DFT results

Formula	Symmetry	System	Theory	Calculated E_g (direct) [eV]	lab value
LiF	-	+1% equibiaxial strain in (111), other strain components zero	PBE0@PBE	12.06	unstrained LiF (Fm-3m): band gap = 13.6 eV (direct)
AlInP2	P3m1, No. 156	-4.5% equibiaxial strain in (0001), other strain components zero	GW (G₀W₀@PBE)	2.515	In0.5Al0.5P (zincblende random alloy, F-43m): smallest direct gap = 2.6 eV (film, low-temperature optical absorption)
C	Fd-3m, No. 227	under an applied pressure of 20 GPa	DFT (PBEsol)	5.682	C (Fd-3m) at ambient pressure: smallest direct gap = 7.3 eV (ultraviolet reflectance with Kramers-Kronig analysis)
GaAs	-	-	PBE0@PBE	1.937	band gap = 1.4 eV (cubic, 298 K)